Calculated properties

| formula | space group | system | method | result | experimental value |
|---|---|---|---|---|---|
| Hf₂InB₂ | Cmmm, #65 | constrained to the Ti₂InB₂ lattice | DFT-r2SCAN | electron-phonon coupling constant λ 0.329; electrons' mean free path at 300 K 11.77 nm | - |
| PbCd₂Se₃ | Imm2, #44 | constrained to the PbCd₂S₃ lattice | N12 | computed smallest direct gap 1.601 eV | - |
| indium(III) oxide (In₂O₃) | C2/m, #12 | - | DFT-PBEsol | volume 12.2 Å³ per atom | In2O3 (R-3c): volume 12.61 Å³/atom (diffraction) |
| Y₃Zr₃SbAs₅ | Cm, #8 | - | DFT-r2SCAN | volume 23.0 Å³ per atom | - |
| Pb3SnSSe3 | Cm | - | DFT-HSE06 | lowest optical phonon at the zone centre (negative if imaginary) 20.66 cm⁻¹ | - |
| GeSi₃ | P-6m2, #187 | under biaxial strain of -1% in the (0001) plane | GFN1-xTB (tight binding) | volume 22.2 Å³ per atom | - |
| PbCdSn₂S₄ | P2/m, #10 | - | DFT-PBEsol | volume 23.2 Å³ per atom | - |
| MgZnO₂ | R3m, #160 | under biaxial strain of -0.5% in the (0001) plane | rigid-ion Morse (force field) | energy relative to the unstrained cell 0.426 meV/atom; mean in-plane stress, positive in tension -1.172 GPa | - |